Calculated properties

crystal; symmetry; case; experiment; functional; V/N [A^3/atom]
ZrSiO4; I41/amd; +1.5% biaxial strain in the (100) plane; unstrained ZrSiO4 (I41/amd): volume 10.88 Å³/atom (diffraction); PBEsol; 11.2
orthorhombic W₃NbC₂N₂; Pmm2, orthorhombic; (001)-plane biaxial strain: -2%; -; PET-OMat-S (machine-learned potential); 10.4
orthorhombic PbMg; Pmma, orthorhombic; (001)-plane biaxial strain: +3%; -; r2SCAN; 25.9
monoclinic Hf₂FeAgF₁₁; C2/m, monoclinic; -; -; PBE+U; 15.3
orthorhombic CuPd₃; Cmmm, orthorhombic; (001)-plane biaxial strain: -1.6%; -; MEAM (force field); 13.7
double perovskite AgCs₂AsCl₆; -; uniaxial strain ε = +2.4% along [001]; -; PET-MAD-S 1.6 (machine-learned potential); 28.7
monoclinic NiHf₃Si₄; Pm, monoclinic; (010)-plane biaxial strain: +2.25%; -; PET-OMat-S (machine-learned potential); 16.7
ZnTiRh2; Fm-3m; -; -; r2SCAN; 13.8
trigonal SnZrTe₄; P3̄m1, trigonal; -; -; rVV10; 32.7
aluminum antimonide; -; (001)-plane biaxial strain: -3.6%; unstrained AlSb (F-43m): volume 28.86 Å³/atom (diffraction); PET-MAD-S 1.6+D3(BJ) (machine-learned potential); 28.0
In2Ga2Se3Te; P3m1; -1.6% biaxial strain in the (0001) plane; -; PBE+D3(BJ); 27.6
cubic ScTlCs₂Br₆; Fm3̄m, cubic; -; -; PET-OMAD-S (machine-learned potential); 37.6